Calculated properties

GaLiSe₂ in I4̄2d by vdW-DF2 (remark: doubtful: it includes the strain energy of another functional's geometry) -> formation enthalpy -0.95 eV per atom
Ta3GeSi5 in C2, (001) surface, 6.6 Å film by DFT (PBEsol) -> surface energy per unit area 2.61 J/m²
ilmenite-type SnCaO₃, neutral point defect Sn_Ca, 30-atom simulation cell by HSE06@PBE -> calculated largest spacing between adjacent energy levels near the Fermi level 2.290 eV, calculated ε(lowest unoccupied) − ε(highest occupied) 2.290 eV [measured: undoped SnCaO3 (R-3): band gap 4.4 eV (powder, optical absorption)]
HfPdSi in Pnma, (001) surface, 3.8 Å film by DFT (PBE) -> average distance from each atom to its closest neighbor 2.492 Å, film thickness (nucleus to nucleus) 2.183 Å, closest atom–atom distance 2.390 Å
Pb₃SSeTe in P3m1 by PET-OMAD-S (machine-learned potential) -> min. optical phonon freq. at Γ (imag. as negative) 40.57 1/cm
Ga3P2As in I-4m2, neutral Ga vacancy (next to 4 P), 30-atom cell by DFT (PBE) -> max. atomic spin moment m_s 0.058 Bohr magnetons
hcp Cu, (0001) slab, d_slab = 12.5 Å by DFT (PBEsol) -> work function 4.98 eV [measured: Cu (phase not stated): work function 4.65 eV (clean surface in vacuum)]
Hf2TiC3 in P-3m1, V substituting for Ti, 1 in 4 by DFT (PBEsol) -> substitutional energy 1.04 eV